DFT results

Calculations on NaTaSeS [P6̄m2] with PBE (remark: doubtful: it includes the strain energy of another functional's geometry) yield an enthalpy of formation of -1.04 eV/atom.
With PBEsol, we obtain for MgSnCSe [R3m] (-1.6% uniaxial strain along [11-20]) an average transverse strain of 0.475 %.
Calculations on Fe₄B₃ [C2/c] with PBEsol yield a DOS within ~0.4 eV of EF of 0.677 states/eV per atom, a spin polarisation near the Fermi level of -29.30 % and a max. atomic spin moment ms of 1.644 μB.
With revPBE+D3(BJ), we obtain for a two-dimensional crystal of boron antimonide an ionization energy of 4.53 eV.
Calculations on MnFe2Ge [R-3m] (+3% biaxial strain in the (0001) plane) with SevenNet-0 (machine-learned potential) yield a total energy per atom referenced to zero strain of 23.55 meV per atom and a ⟨σ∥⟩ (tension positive) of 10.09 GPa.
With PBE, we obtain for Al₄PAs₃ [Amm2] a lowest zone-centre optic mode frequency (negative when imaginary) of 76.50 cm⁻¹.
Calculations on a two-dimensional crystal of GeBiSbTe₄ (+0.5% biaxial strain in its plane) with revPBE yield a total energy per atom referenced to zero strain of 0.275 meV per atom, an average in-plane stress (tensile positive) of 0.484 N/m and a harmonic mean of the directional hole effective masses of 0.357 m_0.
With PBEsol, we obtain for Pb₂SnTiO₆ [P2₁/c] (-1.5% biaxial strain in the (001) plane) (remark: doubtful) a conduction-band effective mass of 0.69 m_0.
With PBEsol+U, we obtain for ScCu₃In₂O₆ [C2/m] (+0.5% uniaxial strain along [010]) a conduction-band effective mass of 0.48 m_0.
With PBEsol, we obtain for hafnium titanate [C2/m] a conduction-band effective mass of 0.79 m_0.
With LDA, we obtain for Al₂AsSb [P3m1] (remark: doubtful: the gap is so narrow that the bands may be inverted) a harmonic mean of the directional hole effective masses of 0.199 m_0.
Calculations on wurtzite InAs [P63mc] (-0.5% biaxial strain in the (0001) plane) with PBEsol yield an atomic volume of 27.9 Å³ per atom. Experiment gives unstrained InAs (F-43m) a volume of 27.79 Å³/atom (diffraction).
With PET-OMAD-S (machine-learned potential), we obtain for NbTaMo₂ [P4/mmm] a lowest zone-centre optic mode frequency (negative when imaginary) of 110.6 cm⁻¹.
Calculations on AgCu₂Sn [F4̄3m] with r2SCAN yield an atomic volume of 15.8 Å³ per atom.
Calculations on W₂SSe₃ [P6̄m2] with r2SCAN+D3(BJ) yield a length of lattice vector a of 3.264 Å, a c-axis length of 25.82 Å, a volumetric mass density of 8.873 g/cm3 and an average nearest-neighbor distance of 2.500 Å.
With PET-OMat-S (machine-learned potential), we obtain for In₂BSb₃ [I4̄m2] an enthalpy of formation of 0.26 eV/atom.
Calculations on a two-dimensional crystal of InSbSTe₂ (on the lattice of BiSbSTe2) with PBEsol yield an average nearest-neighbor distance of 2.832 Å, a thickness t measured between outermost atomic centres of 6.692 Å and an avg. NN distance at the In site (6 neighbors) of 2.967 Å.
With PW91, we obtain for PbSi₇C₈ [P3m1] a calculated smallest valence-to-conduction band gap at the same k-point of 0.867 eV.
Calculations on GaAl₂AsSb₂ [Imm2] (at 6 GPa) with LDA yield a calculated Eg of 0.67 eV.
With CHGNet 0.3.0 (machine-learned potential), we obtain for TiTa [Cmmm] (+1.2% uniaxial strain along [100]) a lowest zone-centre optic mode frequency (negative when imaginary) of 59.10 cm⁻¹.
Calculations on beta-bismuth monoiodide (started as C2/m (form 1)) with PBE+D3(BJ) yield a d_min(Bi–any atom) of 3.041 Å.
Calculations on TaReS₄ [P6̄m2] with PBE yield a calculated Eg of 0.00 eV.
With PBEsol, we obtain for Sr₂SnTiO₆ [I4/m] (-0.5% biaxial strain in the (100) plane) an atomic volume of 12.4 Å³ per atom.
With rSCAN, we obtain for antiperovskite Ti3InC [Pm-3m] a DOS within ~0.2 eV of EF of 0.640 states/eV per atom.